DFT results

[r2SCANh] rhombohedral In₃Ga₄AlN₈ [R3m], Pb_In (site 2 of 3), sublattice concentration 1/9 (remark: doubtful): theoretical max. energy gap near E_F = 0.460 eV, total spin moment per cell = 0.500 μ_B, largest local magnetic moment (spin contribution) = 0.159 μ_B
[r2SCAN] trigonal Cd₆S₂SeTe₃ [P3m1], neutral Te_S (site 2 of 2), 36 atoms per supercell: theoretical max. energy gap near E_F = 0.658 eV, theoretical energy of the lowest unoccupied state relative to the highest occupied state = 0.658 eV
[r2SCAN] monoclinic MgCd₂Zn₃Te₆ [Pm], Hg_Zn (site 3 of 3), sublattice concentration 1/12: theoretical max. energy gap near E_F = 1.353 eV, theoretical energy of the lowest unoccupied state relative to the highest occupied state = 1.353 eV
[HSE06] MgCu2SnSe4 [I-4] (remark: doubtful): theoretical max. energy gap near E_F = 1.095 eV
[HSE06] monoclinic In₃Ga₃PAs₅ [Pm]: theoretical max. energy gap near E_F = 0.857 eV, theoretical energy of the lowest unoccupied state relative to the highest occupied state = 0.857 eV
[OFR2] chalcopyrite MgSnSb₂, Ga_Sn, sublattice concentration 1/10: theoretical max. energy gap near E_F = 0.557 eV, theoretical energy of the lowest unoccupied state relative to the highest occupied state = 0.000 eV
[PBEsol] MgO2 [Pa-3], Te substituting for Mg, 1 in 16: theoretical max. energy gap near E_F = 0.854 eV, theoretical energy of the lowest unoccupied state relative to the highest occupied state = 0.046 eV; vs measured: MgO2 (Pa-3): optical gap 4.41 eV (nanostructure, UV-Vis absorption)
[PBE0] Cs2MnSnTe4 [P-1], Cu substituting for Mn, 1 in 4 (remark: doubtful: the moment doesn't fit the electron count, so bands are partly filled on this k-mesh): theoretical max. energy gap near E_F = 1.381 eV, theoretical energy of the lowest unoccupied state relative to the highest occupied state = 0.000 eV, total spin moment per cell = 15 μ_B, largest local magnetic moment (spin contribution) = 4.467 μ_B
[LDA] W2SSeTe2 [P3m1], As substituting for S, 1 in 4: theoretical max. energy gap near E_F = 0.239 eV, theoretical energy of the lowest unoccupied state relative to the highest occupied state = 0.000 eV
[HISS] rhombohedral Ti₄Pt₄Ge₃Si [R3m]: theoretical max. energy gap near E_F = 1.766 eV, theoretical energy of the lowest unoccupied state relative to the highest occupied state = 1.766 eV
[HSE06] HgZnS2 [Pna21], As substituting for S (site 1 of 2), 1 in 16: theoretical max. energy gap near E_F = 1.376 eV, theoretical energy of the lowest unoccupied state relative to the highest occupied state = 0.000 eV
[WC] triclinic Ba₂CaAl₂P₄ [P1̄], Sc_Ca, sublattice concentration 1/4: theoretical max. energy gap near E_F = 0.205 eV, theoretical energy of the lowest unoccupied state relative to the highest occupied state = 0.000 eV
[HSE06] Pb7S4Se3 [Cm], Au substituting for Pb (site 7 of 7), 1 in 21: theoretical max. energy gap near E_F = 0.845 eV, theoretical energy of the lowest unoccupied state relative to the highest occupied state = 0.000 eV
[PBEsol] rhombohedral MgSnF₆ [R3̄], Sb_Sn, sublattice concentration 1/4: theoretical max. energy gap near E_F = 3.349 eV, theoretical energy of the lowest unoccupied state relative to the highest occupied state = 0.171 eV
[PBEsol] HfFeZn4 [F-43m], Ti substituting for Hf, 1 in 4: theoretical max. energy gap near E_F = 0.290 eV, theoretical energy of the lowest unoccupied state relative to the highest occupied state = 0.290 eV
[r2SCAN] tetragonal Hf₂ZrNi₄Sb₄ [I4̄2m], neutral V_Ni, 33 atoms per supercell: theoretical max. energy gap near E_F = 0.558 eV, theoretical energy of the lowest unoccupied state relative to the highest occupied state = 0.558 eV